Simulation summary

formula & symmetry & case & expt. & method & computed band gap [eV] \\
\hline
hexagonal GeSb4Te7 & - & - & GeSb4Te7 (amorphous): optical gap = 0.5 eV (film, optical transmission) & HSE06 & 0.5 \\
trigonal Mg4O9Sb2 & P-3c1, No. 165 & - & - & r2SCAN+rVV10 & 3.7 \\
SrAg2SiS4 & I-42m & - & band gap = 2.08 eV (tetragonal Ag2BaGeS4 type, powder, diffuse reflectance) & G0W0 with spin-orbit coupling & 1.9 \\
tetragonal barium tin nitride (Ba3SnN) & P4/mmm, No. 123 & no spin & - & r2SCAN & 0.0 \\
monoclinic GaNbO12P2S & Cc, No. 9 & - & - & G0W0 with spin-orbit coupling & 5.6 \\
α-Cl9Cs3Sb2 & P-3m1, No. 164 & - & optical gap = 3.09 eV (powder) & r2SCAN+rVV10 & 2.4 \\
tetragonal As2Ni2O8Sr & I41cd, No. 110 & - & - & r2SCAN+U & 3.7 \\
Cu3VSe4 & P-43m & - & - & r2SCAN & 1.0 \\
orthorhombic Nb6Mo5Os intermetallic & Immm, No. 71 & - & - & r2SCAN & 0.0 \\
monoclinic silver zinc gallium selenide (AgZnGaSe3) & Cc, No. 9 & - & - & HSE06 & 1.4 \\
chalcopyrite Sb2SiZn & - & - & - & DD-r2SCANH with spin-orbit coupling & 0.9 \\
tetragonal Mg16PoS7Se8 & I-42m, No. 121 & no spin & - & r2SCANh & 3.4 \\
orthorhombic cadmium zinc oxide (Cd2ZnO3) & Imm2, No. 44 & - & - & HSE06+D3 & 1.3 \\
monoclinic Ag2GeHgSe3Te & Cm, No. 8 & - & - & QSGW & 0.6 \\
rhombohedral GeMoO2 & R-3m, No. 166 & - & - & HSE06 & 0.0 \\
rhombohedral AsGa3O7 & R3m, No. 160 & - & - & r2SCAN & 3.4 \\